First-principles data

| formula | space group | case | method | remark | calculated E_g [eV] | expt. |
|---|---|---|---|---|---|---|
| LaNiO3 (lanthanum nickel oxide) | C2/c, No. 15 | - | HISS | - | 0.00 | LaNiO3 (R-3c): band gap = 0 eV (a metal, no gap) |
| RbTbS2 | R-3m | - | HISS | - | 3.74 | - |
| MgLaSn | I4/mmm | (100) surface, 9.1 Å film | HISS | - | 0.00 | - |
| Au2AgIn2 intermetallic | Pmmn, No. 59 | (010)-oriented surface, 9.3 Å film | WC | - | 0.00 | - |
| BaNiSn | P213 | (001) surface, 3.4 Å film | r²SCAN | - | 0.00 | - |
| ScPd6Pb2 intermetallic | P-62m, No. 189 | - | r²SCAN+rVV10 | - | 0.00 | - |
| MgMnZn6 intermetallic | Amm2, No. 38 | (010)-oriented surface, 12.4 Å film | HSE | - | 0.00 | - |
| La3N2S(11-20) surface | P-3m1, No. 164 | 3.8 Å film | r²SCAN | - | 0.00 | - |
| LaBiO2Te | I4mm | (100) surface, 4.0 Å film | HSE03 | - | 2.11 | - |
| TaW5 intermetallic | C2/m, No. 12 | (100)-oriented surface, 9.5 Å film | HSE | - | 0.00 | - |
| CaSnN2 | R-3m | - | vdW-DF3-opt2 | - | 1.54 | band gap = 2.3 eV (UV-vis diffuse reflectance) |
| Ni3Fe | P4/mmm | - | optB86b-vdW | - | 0.00 | - |
| Ta2AlO6 (tantalum aluminum oxide) | P4_2/mnm, No. 136 | (001)-oriented surface, 8.9 Å film | HSE | doubtful: a missing or small moment may come from starting with too little spin, or none | 0.00 | - |
| Pd4In3Al | P4/mmm | - | HSE12 | - | 0.00 | - |
| NbPtGe (niobium platinum germanide) | P-6m2, No. 187 | - | HSE | - | 0.00 | NbPtGe (Pnma): band gap = 0 eV (metallic, no gap) |
| ScGaAl2O6 | P-3m1 | - | r²SCAN | - | 4.14 | - |
| HfPdSi (hafnium palladium silicide) | P-62m, No. 189 | (10-10)-oriented surface, 18.9 Å film | HISS | - | 0.00 | - |
| RuCu5 intermetallic | C2/m, No. 12 | (100)-oriented surface, 15.4 Å film | r²SCAN+SOC | - | 0.00 | - |
| InAuCuBi | P3m1 | (11-20) surface, 6.5 Å film | HSE | - | 0.00 | - |
| RhNi | I41/amd | - | DFT-LDA | - | 0.00 | - |
| CrIr intermetallic | P4/mmm, No. 123 | (110)-oriented surface, 9.3 Å film | TASK | - | 0.00 | - |
| Fr3As (francium arsenide) | P6_3/mmc, No. 194 | - | HSE | - | 0.00 | - |
| Zr4SnSe10 (zirconium tin selenide) | C2/m, No. 12 | nanosheet, 1 layer | HSE06+D3 | - | 1.05 | - |
| InGa4AlAs6 (indium gallium aluminum arsenide) | P3, No. 143 | - | MS2 | - | 0.76 | - |
| SrNiGeN(100) surface | P4/nmm, No. 129 | 3.8 Å film | HSE | - | 0.00 | - |
| ScIn2Te4 (scandium indium telluride) | Imma, No. 74 | - | BLYP | - | 0.00 | - |
| Sn2InSbTe5 | Cmc21 | sheet, 2 layers | vdW-DF-C09 | - | 0.77 | - |
| Hf2Ni4ZnIn | - | (10-10) film, about 7 Å thick, with Pt for the outermost Ni | HSE | - | 0.00 | - |
| Au6In3Sb2 (gold indium antimonide) | P2_1/c, No. 14 | (010)-oriented surface, 11.3 Å film | HSE | - | 0.00 | - |
| Ca3VN3 (calcium vanadium nitride) | Cmcm, No. 63 | (001)-oriented surface, 7.5 Å film | HISS | - | 0.95 | - |
| TmIn3 | Pm-3m | - | MS0 | - | 0.00 | band gap = 0 eV (metallic, no gap) |
| YScAgCu | - | (110) film, about 10 Å thick, with Lu for the outermost Y | MGGAC | - | 0.00 | - |